First-principles data

Formula	Symmetry	Case	Functional	Remark	Volume [Å³ per atom]	expt.
MgSiO3	C2/m	+1.5% biaxial strain in the (100) plane	MACE-MPA-0 (machine-learned potential)	-	11	unstrained MgSiO3 (Pbca): volume 10.43 Å³/atom (diffraction)
ordered W0.5Mo0.5N	P-3m1, #164	-	rev-vdW-DF2	-	10	-
LiAsNF	R3m, #160	-	SevenNet-0+D3(BJ) (machine-learned potential)	doubtful: it relaxed to a cell whose proportions differ from the given one's by over 8%	14	-
HgS	P6_3mc, #186	under uniaxial strain of +2% in the [11-20] direction	SevenNet-l3i5 (machine-learned potential)	-	27	unstrained HgS (F-43m): volume 25.05 Å³/atom (diffraction)
Ti2MoAlC2	P6_3mc, #186	biaxial ε_∥ = -3%, (11-20) plane	PET-OMat-S (machine-learned potential)	-	12	-
AgSbNb2O7	I-4m2	at 2.5 GPa	PBE	-	15	-
CdZnGe4O10	Amm2, #38	-	MACE-MPA-0 (machine-learned potential)	-	12	-
ordered In1.5Al0.5O3	R3, #146	biaxial ε_∥ = +1.6%, (0001) plane	SevenNet-l3i5 (machine-learned potential)	-	12	-
IrMoO5	Amm2	-1.6% biaxial strain in the (001) plane	PBE	-	13	-
NaMn2InS4	I-42m, #121	-	optB88-vdW	-	24	-
ordered Ge0.5Si0.5O2	Cc, #9	biaxial ε_∥ = -2.4%, (001) plane	PBE	-	15	-
LiCaIn2	F-43m, #216	-	PW91	-	25	-
Ba2OsGaO6	Fm-3m, #225	-	r2SCAN	not the ground state	13	-
Pt3Se4Te2	P3m1, #156	-	rVV10	-	23	-
AlBN2	Pmc21	-	CHGNet 0.3.0+D3(BJ) (machine-learned potential)	-	8	-
NbW3S8	P-6m2	-	GFN1-xTB (tight binding)	-	17	-
PbAl2SnO6	Fm-3m	-	PBEsol	-	10	-
TaReS2Se2	P3m1, #156	-	PBE+D3(BJ)	-	19	-
2H-GaP	-	-	rVV10	-	21	GaP (F-43m): volume 20.24 Å³/atom (diffraction)
AlB2-type CaGa2	-	-	LDA	doubtful: it relaxed to a cell whose proportions differ from the given one's by over 8%	21	-
Hf3Si3N8	R3	-	PBEsol	-	12	-
CoSnSb2	R3m, #160	-	PET-OMat-S (machine-learned potential)	-	29	-
ordered Sc0.5Ga0.5N	R-3m, #166	-	PET-OMAD-S+D3(BJ) (machine-learned potential)	-	10	-
ScNbO4	P-4m2, #115	-	PET-OMAD-S (machine-learned potential)	-	10	-
Na4CuPdF8	P-1, #2	biaxial ε_∥ = -1.6%, (100) plane	PBEsol	-	13	-
NbOTe	Pmn2_1, #31	at a pressure of 20 GPa	PBEsol	-	16	-
Rh3Cu3In2	R-3m, #166	-	SevenNet-l3i5 (machine-learned potential)	-	15	-
Pb3Se2Te	C2/c, #15	biaxial ε_∥ = -1.6%, (100) plane	GFN1-xTB (tight binding)	-	27	-
K4FeBi2	C222_1, #20	-	PBE	-	42	-
ordered Sc0.5In0.5N	P3m1, #156	biaxial ε_∥ = -0.75%, (0001) plane	r2SCAN	-	15	-
LaNiLi	P-62m	-	PBE	-	21	-
PtCuAl3	P3m1, #156	-	PET-OMat-S (machine-learned potential)	-	16	-